Cl4 Cs1 Mn1 Rb1 (I4mm, tetragonal), (101)-layered antiferromagnetic order
functional: DFT-r2SCAN
magnetic moment: 0.00 μB/atom

Mn5 Nb5 Si6 (P31m, trigonal), at p = 6 GPa
functional: DFT-r2SCAN
magnetic moment: 0.85 μB/atom

Mo1 Re1 Te4 (P-6m2, hexagonal), at p = 4.5 GPa
functional: PBE+D3(BJ)
magnetic moment: 0.00 μB/atom

Mn1 S1 (F-43m, cubic), at p = 2 GPa
functional: DFT-PBEsol
magnetic moment: 2.10 μB/atom

Co1 Cu1 F5 K1 (Imma, orthorhombic)
functional: DFT-r2SCAN
magnetic moment: 0.40 μB/atom

σ-Ni2P2O7, -2% (001) biaxial strain
functional: HSEsol
remark: not the ground state
magnetic moment: 0.36 μB/atom

Co2OS (R3m)
functional: SCAN
magnetic moment: 0.00 μB/atom

Ni (Fm-3m), started as fcc
functional: DFT (LDA)
magnetic moment: 0.65 μB/atom
experiment: saturation moment per atom = 0.606 μB (fcc, 0 K)

Co1 K2 P2 (Cmcm, orthorhombic)
functional: DFT-PBE
magnetic moment: 0.16 μB/atom

Co1 Rh1 (Pm-3m, cubic)
functional: rSCAN
magnetic moment: 1.64 μB/atom

CoAu2Cu (C2/m)
functional: DFT (LDA)
magnetic moment: 0.41 μB/atom

hexagonal LuFeO3 (P63cm, hexagonal), -1.6% axial strain in the [0001] direction
functional: DFT-PBE
magnetic moment: 0.82 μB/atom
experiment: unstrained LuFeO3 (orthoferrite, Pnma): saturation moment per atom = 0.0108 μB (in a saturating field, weak ferromagnetic moment of canted antiferromagnet)

ordered WVSe1.5Te2.5 (P3m1, trigonal), ferromagnetically ordered
functional: DFT-PBEsol
magnetic moment: 0.13 μB/atom

Fe4 Pt1 (I4/mmm, tetragonal)
functional: DFT-r2SCAN
magnetic moment: 2.40 μB/atom

Fe1 O6 Pb2 Ta1 (Fm-3m, cubic), +2% axial strain in the [111] direction
functional: DFT-r2SCAN
remark: not the ground state
magnetic moment: 0.50 μB/atom

Cr1 F3 O9 V5 (Amm2, orthorhombic)
functional: PBE+U
magnetic moment: 0.56 μB/atom

Mn1 Se2 Zn1 (P-6m2, hexagonal)
functional: DFT-PBEsol
magnetic moment: 1.24 μB/atom

C1 V1 (Fm-3m, cubic), keeping the NbC lattice
functional: DFT (LDA)
magnetic moment: 0.00 μB/atom

CoTiF6 (Fm-3m), -3% biaxial strain in the (001) plane
functional: AM05
remark: not the ground state
magnetic moment: 0.38 μB/atom

MnZnS2 (Cm)
functional: DFT-PBE
magnetic moment: 0.00 μB/atom

Co1 Mn1 P1 (Pnma, orthorhombic)
functional: r2SCAN+rVV10
magnetic moment: 1.03 μB/atom
experiment: net moment = 1.01 μB/atom (from the magnetisation)

MgP2TiS6, sheet
functional: DFT-r2SCAN
remark: not the ground state
magnetic moment: 0.20 μB/atom

TiNbCo4 (F-43m), +1.5% biaxial strain in the (001) plane, other dimensions held
functional: DFT (LDA)
magnetic moment: 0.09 μB/atom

K3NaCrCl6 (R-3m)
functional: LAK
magnetic moment: 0.36 μB/atom

Mo2V2S7Se (Pm), -1% uniaxial strain along [001]
functional: DFT (LDA)
magnetic moment: 0.00 μB/atom

Co1 Ti1 (Pm-3m, cubic)
functional: DFT-PBEsol
remark: doubtful
magnetic moment: 0.34 μB/atom

Co1 Fe7 Ni5 Pd1 (P4mm, tetragonal), -0.5% (001) biaxial strain
functional: DFT-PBEsol
magnetic moment: 1.63 μB/atom

β-Fe2PO5, +1% axial strain in the [110] direction
functional: DFT-r2SCAN
magnetic moment: 0.00 μB/atom

Co4NiRuCu2 (P2/m)
functional: DFT-PBE
magnetic moment: 0.93 μB/atom

Hg1 Mn1 Se2 (Cm, monoclinic), +3% axial strain in the [001] direction
functional: LDA+U
magnetic moment: 0.00 μB/atom

CrCoAs (P4/nmm), +4.5% biaxial strain in the (001) plane, other dimensions held
functional: DFT-PBEsol
magnetic moment: 0.77 μB/atom

Fe1 Mn1 Ni6 (P4/mmm, tetragonal)
functional: DFT (LDA)
magnetic moment: 1.18 μB/atom